DFT results

In the lab, MgSiN2 (wurtzite-derived orthorhombic, Pna21) at ambient pressure shows a highest zone-centre phonon of 1026 cm⁻¹ (powder, Raman). With DFT-r2SCAN, we obtain for chalcopyrite MgSiN2 (I-42d) (at 5 GPa) (remark: without LO-TO splitting) an ω_max(Γ) of 909 1/cm.

Calculations on HfTiRuPtSb2 (Cc) with DFT-PBEsol yield a lowest zone-center optical phonon frequency (negative if imaginary) of 93.45 1/cm.

With vdW-DF2, we obtain for SrAg2Se2 (#164) a calculated bandgap energy of 0.4 eV.

When MoN (P63mc) is measured, the volume is 10.01 Å³/atom (diffraction). Calculations on WC-type molybdenum mononitride (#187) with PET-MAD-S 1.6 (machine-learned potential) yield a volume per atom of 10 Å³/atom.

With DFT-HSE06, we obtain for In3AlSb2As2 (#160) a calculated bandgap energy of 0.0 eV.

Calculations on Hf2ZrS2Se4 (#12) (ε_biax = -3% in the (001) plane) with rev-vdW-DF2 yield an energy relative to the unstrained structure of 11.46 meV atom⁻¹ and an average in-plane normal stress (+ tensile, − compressive) of -2.700 GPa.

Calculations on Bi2InS4Cl (#12) with DFT-r2SCAN yield an ε(0) of 36.

Calculations on InAlN2 (R3m) with DFT-PBEsol (remark: without LO-TO splitting) yield an ω_max(Γ) of 717 1/cm.